Experimentally, YGe (Cmcm) has a = 4.262, b = 10.694, c = 3.941 Å (powder, diffraction, on the paper's own axes).
Q: What does PBEsol give for CrB-type YGe?
A: The density ρ is 6.096 g/cm3, the mean NN distance is 2.794 angstrom, the unit-cell edge length a is 4.247 angstrom, the lattice parameter b is 10.61 angstrom, the length of lattice vector c is 3.905 angstrom and the average of the 2 shortest interatomic distances from the Ge site is 2.649 angstrom.

Task: estimate the r2SCAN result for TaNi5 (space group F-43m).
Answer: density ρ 11.38 g/cm3, mean NN distance 2.429 angstrom, unit-cell edge length a 6.517 angstrom and average of the 16 shortest interatomic distances from the Ta site 2.733 angstrom

Q: What does r2SCAN give for Hf3MoN (space group No. 221)?
A: The density ρ is 12.59 g/cm3, the mean NN distance is 2.382 angstrom, the unit-cell edge length a is 4.400 angstrom and the average of the 12 shortest interatomic distances from the Mo site is 3.111 angstrom.

Task: estimate the r2SCAN result for CaPd2As3P (space group No. 44).
Answer: density ρ 5.554 g/cm3, mean NN distance 2.447 angstrom, unit-cell edge length a 5.478 angstrom, lattice parameter b 7.518 angstrom, length of lattice vector c 7.385 angstrom and mean P–neighbor distance (4 nearest neighbors) 2.332 angstrom

Task: estimate the r2SCAN result for Sr4BaO5 (space group No. 139).
Answer: density ρ 5.215 g/cm3, mean NN distance 2.551 angstrom, unit-cell edge length a 3.713 angstrom, length of lattice vector c 26.23 angstrom and average of the 6 shortest interatomic distances from the O site 2.625 angstrom

Experiment gives Li2PbF6 (P-31m) a = 5.011 Å (293 K, powder X-ray diffraction).
Task: estimate the r2SCAN result for lithium hexafluoroplumbate (space group No. 162).
Answer: density ρ 5.505 g/cm3, mean NN distance 2.006 angstrom, unit-cell edge length a 5.000 angstrom, length of lattice vector c 4.667 angstrom and average of the 6 shortest interatomic distances from the Pb site 2.083 angstrom

Q: What does r2SCAN give for NbAl (space group No. 129)?
A: The density ρ is 5.759 g/cm3, the mean NN distance is 2.777 angstrom, the unit-cell edge length a is 3.435 angstrom, the length of lattice vector c is 5.859 angstrom and the average of the 14 shortest interatomic distances from the Nb site is 3.013 angstrom.

Task: estimate the HSE06 result for sodium zinc antimonide (space group No. 187).
Answer: density ρ 4.172 g/cm3, mean NN distance 2.899 angstrom, unit-cell edge length a 4.470 angstrom, length of lattice vector c 4.834 angstrom and average of the 12 shortest interatomic distances from the Na site 3.536 angstrom

Q: What does HSE06 give for FrKCl2 (space group No. 166)?
A: The density ρ is 3.570 g/cm3, the mean NN distance is 3.317 angstrom, the unit-cell edge length a is 4.754 angstrom, the length of lattice vector c is 23.74 angstrom and the average of the 6 shortest interatomic distances from the Cl site is 3.389 angstrom.

Q: What does r2SCAN give for Zr8Co3Ni (space group No. 89)?
A: The density ρ is 7.305 g/cm3, the mean NN distance is 2.704 angstrom, the unit-cell edge length a is 6.336 angstrom, the length of lattice vector c is 5.466 angstrom, the mean Co–neighbor distance (10 nearest neighbors) is 2.716 angstrom and the mean Ni–neighbor distance (10 nearest neighbors) is 2.737 angstrom.

Task: estimate the PBEsol result for Y2Lu2O (space group No. 123).
Answer: density ρ 8.116 g/cm3, mean NN distance 2.573 angstrom, unit-cell edge length a 4.936 angstrom, length of lattice vector c 4.567 angstrom and avg. 1NN shell distance (Lu site) 3.245 angstrom

Task: estimate the r2SCAN result for KRbAl2Si2 (space group No. 99).
Answer: density ρ 2.482 g/cm3, mean NN distance 2.846 angstrom, unit-cell edge length a 4.261 angstrom, length of lattice vector c 8.649 angstrom and average of the 8 shortest interatomic distances from the Rb site 3.590 angstrom